Q: What does EAM (force field) give for NiPt2Cu4 (R3m)?
A: The lowest optical-branch frequency at the BZ center (negative for an imaginary mode) is 37.96 cm-1.

Task: estimate the DFT (r2SCAN) result for CdPbSeTe (No. 129) (under 3 GPa pressure).
Answer: a-axis length 4.371 Å, c 11.70 Å, ρ_calc 7.819 g/cm^3, ⟨d_NN⟩ 2.762 Å, smallest first-neighbour distance of selenium 2.638 Å and maximum first-shell bond length around selenium 3.091 Å

Measurements on C7H6Cl4N2O2 (Cc) find a volume of 13.28 Å³/atom (295 K, diffraction).
Q: What does rVV10 give for C7H6Cl4N2O2 (No. 9)?
A: The cell volume per atom is 13 Å³/atom.

Task: estimate the DFT (r2SCAN) result for Ir8Li3CuGe4 (I4/mmm).
Answer: ρ_calc 15.18 g/cm^3, ⟨d_NN⟩ 2.553 Å, a-axis length 5.988 Å, c 11.67 Å and average distance from the Cu site to its 8 nearest neighbors 2.561 Å

Task: estimate the DFT (r2SCAN) result for Ni5PbSi (No. 123) (lattice parameters set to Ni5GeSi values).
Answer: ⟨d_NN⟩ 2.300 Å and average distance from the Pb site to its 12 nearest neighbors 2.566 Å

Q: What does M06-SX give for Sr2MgH6 (No. 164)?
A: The calculated direct gap E_g,dir is 4.820 eV and the hole effective mass m_h* harmonically averaged over directions is 0.743 mₑ.

Task: estimate the MACE-MPA-0 (machine-learned potential) result for MgZn3Se3Te (No. 160).
Answer: lowest optical-branch frequency at the BZ center (negative for an imaginary mode) 34.49 cm-1

Task: estimate the evGW@r2SCAN result for C18H18Br2N2O2 (No. 2) (under 2 GPa pressure).
Answer: calculated bandgap 5.9 eV

Task: estimate the DD-r2SCANH result for Sc2Ti2O7 (No. 227) (under 8 GPa pressure).
Answer: calculated bandgap 4.2 eV

Task: estimate the SevenNet-0 (machine-learned potential) result for Ca5Pt4 (C2/m) (+2.25% biaxial strain in the (001) plane, other dimensions held).
Answer: strain energy 9.901 meV/atom and mean in-plane stress σ_∥ (positive = tensile) 2.812 GPa

Q: What does rVV10 give for W2MoSe2Te4 (No. 156)?
A: The formation energy from the elements is -0.2 eV/atom.

Task: estimate the DFT (r2SCAN) result for W2Ru5Pt (Amm2) (remark: doubtful: the average over energy may be far from the value at the Fermi level itself, and can even change the other way).
Answer: density of states within about 0.2 eV of the Fermi energy 0.617 states/eV per atom